Simulation summary

When MoNa2O4 (Fd-3m) is measured, the volume is 13.50 Å³/atom (298 K, diffraction).
Q: What does BLYP give for alpha-MoNa₂O₄?
A: The average volume per atom is 14.3 A^3/atom.

As measured, InCuSe2 (I-42d) has a volume of 24.24 Å³/atom (diffraction).
Task: estimate the vdW-DF-cx result for alpha-InCuSe₂.
Answer: average volume per atom 24.4 A^3/atom

Task: estimate the RPBE result for perovskite NiKF₃.
Answer: average volume per atom 14.2 A^3/atom

In the lab, GeSe (Pnma) shows a volume of 22.91 Å³/atom (diffraction).
Task: estimate the r2SCAN+D4 result for alpha-GeSe (space group #62).
Answer: average volume per atom 23.9 A^3/atom

Task: estimate the HSE result for La5Ge3 (space group P63/mcm).
Answer: average volume per atom 30.7 A^3/atom

In experiments on CrBr3 (R-3), the volume is 25.74 Å³/atom (diffraction).
Task: estimate the vdW-DF-cx result for rhombohedral CrBr₃.
Answer: average volume per atom 26.2 A^3/atom

In experiments on Co2Si (Pnma), the volume is 10.89 Å³/atom (diffraction).
Q: What does BLYP give for alpha-Co₂Si?
A: The average volume per atom is 11.2 A^3/atom.

When Mn2VGa (Fm-3m) is measured, the volume is 14.15 Å³/atom (diffraction).
Task: estimate the BLYP result for Heusler Mn2VGa (space group Fm-3m).
Answer: average volume per atom 12.8 A^3/atom

In experiments on Ta2K3AsSe11 (Cc), the volume is 27.78 Å³/atom (diffraction).
Task: estimate the GGA-PBEsol result for Ta₂K₃AsSe₁₁ (space group #9).
Answer: average volume per atom 27.3 A^3/atom

Measurements on ZnCu2SiS4 (Pmn21) find a volume of 18.26 Å³/atom (296 K, diffraction).
Task: estimate the r²SCAN result for wurtz-stannite ZnCu₂SiS₄.
Answer: average volume per atom 17.9 A^3/atom

As measured, ZrCl2 (R3m) has a volume of 21.33 Å³/atom (diffraction).
Task: estimate the r2SCAN0 result for 3R-ZrCl2 (space group R3m).
Answer: average volume per atom 22.4 A^3/atom

In the lab, Sn2Co3S2 (R-3m) shows a volume of 15.54 Å³/atom (diffraction).
Q: What does r2SCAN+D4 give for Sn₂Co₃S₂ (space group #166)?
A: The average volume per atom is 15.2 A^3/atom.